PBEsol run on tetragonal ZrNb3O8 (space group I-42m), -1.5% biaxial strain in the (110) plane finished: strain energy = 11.18 meV per atom, average in-plane stress (tensile positive) = -0.623 GPa
PBEsol run on ThCr2Si2-type Ni2BaAs2 finished: D(E_F) = 0.742 states/eV per atom
r2SCAN run on hexagonal ordered Sn0.5Ge0.5 (space group P63/mmc) (remark: doubtful) finished: density of electronic states g(E) within roughly 0.2 eV on either side of the Fermi level = 0.445 states/eV per atom, relative energy E_rel (reference: F222 structure) = 17.25 meV per atom
rev-vdW-DF2 run on monoclinic ordered W0.5Mo0.5O3 (space group P21/m), +2.25% biaxial strain in the (001) plane finished: electron band mass = 0.74 m0
r²SCAN+D3(BJ) run on trigonal ordered GaSe0.75S0.25 (space group P3m1) finished: calculated min. direct gap = 1.362 eV
PBE run on monoclinic Co3CdO4 (space group Pm) (remark: not the ground state) finished: magnetization M = 1.1 Bohr magnetons per atom
LAK run on MnRuAs (space group P-62m), +3% biaxial strain in the (0001) plane finished: density of electronic states g(E) within roughly 0.2 eV on either side of the Fermi level = 0.352 states/eV per atom, spin polarization near E_F = 64.04 %, largest local magnetic moment (spin contribution) = 4.035 Bohr magnetons, strain energy = 5.486 meV per atom, average in-plane stress (tensile positive) = 1.721 GPa
PBE run on tetragonal ordered Zn0.5Cd0.5Ni2O4 (space group I-4m2) finished: cell volume per atom = 11 Å³ per atom
r2SCAN run on HfReSi (space group P-62m) finished: density of electronic states g(E) within roughly 0.2 eV on either side of the Fermi level = 0.244 states/eV per atom
SCAN run on orthorhombic ZnCd2NiMg2 (space group F222) (remark: doubtful: it includes the strain energy of another functional's geometry) finished: heat of formation = -0.1 eV per atom
SevenNet-0 (machine-learned potential) run on KLiTa2O6 (space group C2) finished: lowest optical phonon frequency at Γ (imaginary shown as negative) = 51.78 cm-1
PBE run on double perovskite cesium sodium scandium chloride finished: cell volume per atom = 30 Å³ per atom
PBEsol run on cubic PbCdNa2 (space group F-43m) finished: heat of formation = -0.2 eV per atom
PBE+D3(BJ) run on cubic magnesium telluride (MgTe) (space group F-43m) finished: cell volume per atom = 34 Å³ per atom [measured: MgTe (P63mc): volume = 33.00 Å³/atom (diffraction)]
GFN1-xTB (tight binding) run on CuAu-type Ga0.5In0.5P finished: cell volume per atom = 24 Å³ per atom
PW91 run on rhombohedral ordered Hf0.5Zr0.5O2 (space group R-3m) (remark: doubtful: it includes the strain energy of another functional's geometry) finished: heat of formation = -3.5 eV per atom
LDA run on tetragonal RuCaBaO4 (space group I4mm) finished: D(E_F) = 0.561 states/eV per atom, largest local magnetic moment (spin contribution) = 0.000 Bohr magnetons
GFN1-xTB (tight binding) run on monoclinic Ga5InN6 (space group Cm), +1% biaxial strain in the (001) plane finished: strain energy = 1.357 meV per atom, average in-plane stress (tensile positive) = 1.571 GPa
PET-OMat-S (machine-learned potential) run on trigonal SiNbAlC (space group P-3m1) finished: lowest optical phonon frequency at Γ (imaginary shown as negative) = 28.34 cm-1
PET-OMat-S (machine-learned potential) run on rhombohedral rhodium(III) oxide (Rh2O3) (space group R-3c), +3% biaxial strain in the (0001) plane, other dimensions held (remark: without LO-TO splitting) finished: maximum zone-center phonon frequency (no LO-TO splitting) = 532 cm-1
PBEsol+U run on La2ScFeO6 (space group R-3), at 10 GPa finished: magnetization M = 0.5 Bohr magnetons per atom
PBE+U run on monoclinic CrBaNO5 (space group Cm) finished: magnetization M = 0.4 Bohr magnetons per atom
CHGNet 0.3.0 (machine-learned potential) run on cubic indium germanate, +1.2% biaxial strain in the (001) plane finished: strain energy = 2.831 meV per atom, average in-plane stress (tensile positive) = 3.593 GPa
LAK run on tetragonal ordered Ge2.5Si0.5N4 (space group I-4), +3% biaxial strain in the (001) plane finished: calculated min. direct gap = 2.498 eV
LDA run on trigonal GaAgCaSb2 (space group P3m1), +1% biaxial strain in the (0001) plane finished: density of electronic states g(E) within roughly 0.2 eV on either side of the Fermi level = 0.297 states/eV per atom
r2SCAN run on Ruddlesden-Popper strontium orthostannate (space group I4/mmm), +0.8% biaxial strain in the (110) plane (remark: doubtful) finished: hole conductivity effective mass (directional harmonic mean) = 1.412 m0
LDA run on monoclinic NiPt7Ge2Si6 (space group Pm), +0.8% uniaxial strain along [100] finished: cell volume per atom = 15 Å³ per atom
SevenNet-0 (machine-learned potential) run on rhombohedral GeSi6 (space group R3m), +3% shear strain between [11-20] and [1-100] finished: strain energy = 2.660 meV per atom, tangential stress = 1.354 GPa
rSCAN run on cubic tetrairon nitride (Fe4N) (space group Pm-3m), +1% uniaxial strain along [001], other dimensions held finished: magnetization M = 2.2 Bohr magnetons per atom [measured: unstrained Fe4N (Pm-3m): saturation moment per atom = 1.77 μB]
MACE-MPA-0 (machine-learned potential) run on rhombohedral AlYSe3 (space group R32), -3% biaxial strain in the (0001) plane, other dimensions held finished: strain energy = 21.70 meV per atom, average in-plane stress (tensile positive) = -5.008 GPa
SevenNet-l3i5 (machine-learned potential) run on CaMg2N2 (space group P-3m1) (remark: without LO-TO splitting) finished: maximum zone-center phonon frequency (no LO-TO splitting) = 490 cm-1
r2SCAN run on copper(II) fluoride (CuF2), 2D sheet, +2.4% biaxial strain in its plane finished: magnetization M = 0.3 Bohr magnetons per atom